Computed values

[PET-MAD-S 1.6 (machine-learned potential)] Na3F2Cl in C2/c: Hill-averaged shear modulus GH = 14.15 GPa, E_VRH = 35.39 GPa, ω_max(Γ) of the simulation cell = 326.4 1/cm, E − E(Immm ordering) = -1.414 meV/atom, Poisson's ratio from the Hill-averaged bulk and shear moduli = 0.250, longitudinal sound velocity vl (polycrystalline) = 4.106 km/s
[MACE-MPA-0 (machine-learned potential)] GdScFe4 in F-43m (remark: not the ground state; without LO-TO splitting): highest-frequency Γ mode without LO–TO splitting = 249 1/cm
[revPBE+D3(BJ)] Sn2S2SeTe in P3m1, -1% uniaxial strain along [0001]: calculated electronic band gap = 0.00 eV
[LDA] BaTiO3 in Amm2: atomic volume = 12.3 Å³/atom; vs measured: volume 12.85 Å³/atom (diffraction)
[GGA-PBEsol] HfC in P63mc (remark: doubtful): orientationally averaged electronic relative permittivity εr,∞ = 14.58
[PET-MAD-S 1.6+D3(BJ) (machine-learned potential)] GaAlAsSb in R3m: formation energy = -0.36 eV atom⁻¹
[GGA-PBEsol] ordered Si0.25Ge0.75C in P-43m, +1% uniaxial strain along [001]: theoretical density = 5.293 g/cm3, average nearest-neighbor distance ⟨dNN⟩ = 1.930 angstrom, minimum first-shell coordination distance d_min of C = 1.903 angstrom, maximum first-shell bond length around carbon = 1.975 angstrom, mean transverse strain ε_trans = -0.255 %
[vdW-DF2] Ti4ZnGeC2 in P-6m2: near-Fermi-level density of states (DOS, window half-width ≈ 0.2 eV) = 0.534 states/eV per atom
[GGA-PBE] HfVO4 in Cmmm, -1.5% uniaxial strain along [001]: atomic volume = 11.3 Å³/atom
[RPBE] MnSnNAs in P3m1: magnetic moment = 0.71 Bohr magnetons per atom
[PET-OMat-S (machine-learned potential)] Pt5Pd3Si8 in Pm, at 4.5 GPa: atomic volume = 14.9 Å³/atom
[LDA+U] CsLiMoSe4 in F-43m (remark: doubtful): hole effective mass mh* harmonically averaged over directions = 0.822 mₑ
[r²SCAN] TiNb2TaC4 in P2/m, +4.5% uniaxial strain along [100], other dimensions held: average nearest-neighbor distance ⟨dNN⟩ = 2.232 angstrom, minimum first-shell coordination distance d_min of Nb = 2.248 angstrom, maximum first-shell bond length around niobium = 2.301 angstrom
[GGA-PBE] cubic palladium disulfide: theoretical density = 5.365 g/cm3, average nearest-neighbor distance ⟨dNN⟩ = 2.203 angstrom, lattice parameter a = 5.955 angstrom, mean S-site bond distance (CN = 4) = 2.407 angstrom; vs measured: PdS2 (Pbca): density 4.75 g/cm³
[GGA-PBE] YLuO3 in P3m1: calculated electronic band gap = 4.10 eV
[GGA-PBEsol] ordered Hg0.5Zn0.5S in P3m1: atomic volume = 22.2 Å³/atom
[SCAN] orthorhombic iron tetraboride: near-Fermi-level density of states (DOS, window half-width ≈ 0.2 eV) = 0.292 states/eV per atom
[PET-MAD-S 1.6 (machine-learned potential)] RbPbInP2 in P-4m2 (remark: without LO-TO splitting): highest-frequency Γ mode without LO–TO splitting = 224 1/cm
[GGA-PBEsol] MnRhNiSn in F-43m, at 5 GPa: magnetic moment = 1.04 Bohr magnetons per atom; vs measured: MnRhNiSn (L2_1 Heusler, Fm-3m) at ambient pressure: saturation moment per atom 1.01 μB
[GGA-PBE] In2GaAlAs4 in Pmm2, +0.5% biaxial strain in the (100) plane: maximum first-shell bond length around indium = 2.662 angstrom, ε⊥ (normal to the (100) plane) = -0.316 %
[GGA-PBEsol] RuFe2Pt in P4/mmm, -1.6% uniaxial strain along [110]: near-Fermi-level density of states (DOS, window half-width ≈ 0.4 eV) = 1.083 states/eV per atom, highest spin moment of any atom = 2.444 Bohr magnetons, strain energy per atom = 3.360 meV/atom, σ_uniaxial (tensile > 0) = -5.048 GPa
[PET-OMAD-S (machine-learned potential)] zinc-blende CdS in F-43m: bulk modulus B0 = 60 GPa; vs measured: CdS (P63mc): bulk modulus 64.3 GPa
[r²SCAN] AgSe3 in P4/mmm: bulk modulus B0 = 41 GPa
[r2SCAN+rVV10] FeScO3 in R32, at 4 GPa: calculated electronic band gap = 2.04 eV